Computed values

Formula, Space group, Case, Functional, Average volume per atom [Å^3/atom], expt.
Ga2AlNP2, Imm2, -, DFT-r2SCAN, 16.7, -
half-Heusler YPdSb, F-43m, -, DFT-r2SCAN, 23.7, -
SnPb2ZnSeTe3, Pm, -, rev-vdW-DF2, 33.1, -
Ir3PtSn8, Pm-3m, -, SevenNet-l3i5 (machine-learned potential), 22.5, -
BaCuAlSi2, I-4m2, -0.8% uniaxial strain parallel to [001], DFT (LDA), 18.8, -
Na2TlAsSe4, I-42m, -, DFT-HSE06, 29.7, -
Ca10CuAg, I4/mmm, +2.4% equibiaxial strain in (110), PET-OMat-S (machine-learned potential), 37.2, -
InGeS3, P-31m, -, r2SCAN+rVV10, 22.5, -
orthorhombic RuTe2, -, -, DFT-PBEsol, 22.8, volume = 22.66 Å³/atom (diffraction)
La2GaTe, P4/mmm, -, PET-OMat-S (machine-learned potential), 32.8, -
Al3P2As, P3m1, -, DFT-PBEsol, 21.2, -
WIrNiSi3, Pmm2, -, DFT-PBEsol, 15.0, -
InAl2P2As, I-4m2, -, GFN1-xTB (tight binding), 22.9, -
ZnRh3, I4/mmm, -, DFT (LDA), 13.1, -
AgInSn, P2/m, -, PET-MAD-S 1.6 (machine-learned potential), 23.1, -
NbPtGa, F-43m, +2% uniaxial strain parallel to [001], DFT-PBEsol, 18.0, -
NiAs-type ScTe, P63/mmc, +2% uniaxial strain parallel to [1-100], DFT-PBEsol, 24.8, -
BaSi2, P4332, +1.2% equibiaxial strain in (001), PBEsol+D3(BJ)-ATM+SOC, 24.1, unstrained BaSi2 (P-3m1): volume = 25.20 Å³/atom (diffraction)
ordered In0.6Al0.4As0.2Sb0.8, R3m, -, BEEF-vdW, 33.1, -
Ti3Se5Te, P3m1, -, rVV10, 23.4, -
GePbSi2C3Sn, Cm, -, DFT-HSE06, 15.7, -
K2MnF2Cl4, I4/mmm, -, WC, 22.7, -
Ni5AuSn6, R-3, -2.25% equibiaxial strain in (0001), SevenNet-l3i5 (machine-learned potential), 18.0, -
Ti6PdIn, Pm-3, -, HISS, 16.7, -